Simulation summary

We ran r²SCAN on iron diantimonide (FeSb$_{2}$) (space group I4/mcm) and found that its rigidity modulus is 29.0 GPa, its elastic modulus is 77.5 GPa, its ν is 0.34, its theoretical density is 8.07 g/cm³, its bulk modulus (K) is 78.8 GPa and its universal anisotropy index A^U is 1.0. Experiment gives FeSb2 (loellingite, Pnnm) a density of 8.16 g/cm³ (298 K). Experiment gives FeSb2 (orthorhombic marcasite-type, Pnnm) a bulk modulus of 84 GPa (high-pressure compression experiment).
When Mg4NiAg (space group P4/mmm) is calculated with r²SCAN, the free-carrier plasma frequency is 6.59 eV, the rms Fermi velocity ⟨v_F²⟩^(1/2) is 8.94 ×10⁵ m/s, the product of resistivity and mean free path is 10.6 ×10⁻¹⁶ Ω m², the plasma frequency along the direction where it is lowest is 6.47 eV, the max. plasma freq. is 6.64 eV and the resistivity × MFP along the best axis is 10.1 ×10⁻¹⁶ Ω m².
When stannite Cu2HgGeTe4 (space group I-42m) is calculated with r²SCAN+rVV10, the free-carrier plasma frequency is 0.51 eV, the rms Fermi velocity ⟨v_F²⟩^(1/2) is 3.14 ×10⁵ m/s, the product of resistivity and mean free path is 685 ×10⁻¹⁶ Ω m², the plasma frequency along the direction where it is lowest is 0.47 eV, the max. plasma freq. is 0.54 eV and the resistivity × MFP along the best axis is 650 ×10⁻¹⁶ Ω m².
When the 151Eu Mössbauer resonance in EuMn$_{2}$P$_{2}$ (space group P$\bar{3}$m1) is calculated with r²SCAN, the Eu isomer shift δ (vs. EuF$_{3}$) is -8.5 mm/s, the Eu quadrupole interaction eQV_zz is -2.39 mm/s, the zz component of the Eu electric-field-gradient tensor in its principal axis system is -1.90 ×10²¹ V/m² and the EFG asymmetry parameter η at the Eu site is 0.00.
When NaRaH$_{3}$ (space group Pm$\bar{3}$m) is calculated with r²SCAN, the closest Na–H contact distance is 2.17 Å and the closest Ra–H contact distance is 3.07 Å.
When SrGeSe2 (space group Pmn21) is calculated with r²SCAN+rVV10 shifted to the HSE06 gap, the theoretical excess of the optical onset over the energy gap is 0.03 eV, the direct absorption onset at α = 10 μm⁻¹ is 1.66 eV, the coefficient of direct absorption for 589 nm light is 12 per μm and the ideal solar conversion efficiency of a 0.5 micron thick PV cell without phonon-assisted absorption is 29.6 %.
When LiLa$_{2}$VO$_{6}$ (space group P$\bar{1}$) is calculated with r²SCAN, the La 5d orbital occupancy per atom is 1.1, the occupied La 5d band centre relative to the VBM is -1.92 eV, the La 4f orbital occupancy per atom is 0.2, the occupied La 4f band centre relative to the VBM is -0.97 eV, the V 3d orbital occupancy per atom is 3.0 and the occupied V 3d band centre relative to the VBM is -3.64 eV.
We ran r²SCAN on CaAc$_{2}$Si$_{2}$ (space group P4/mbm) and found that its volume is 30.3 A^3/atom.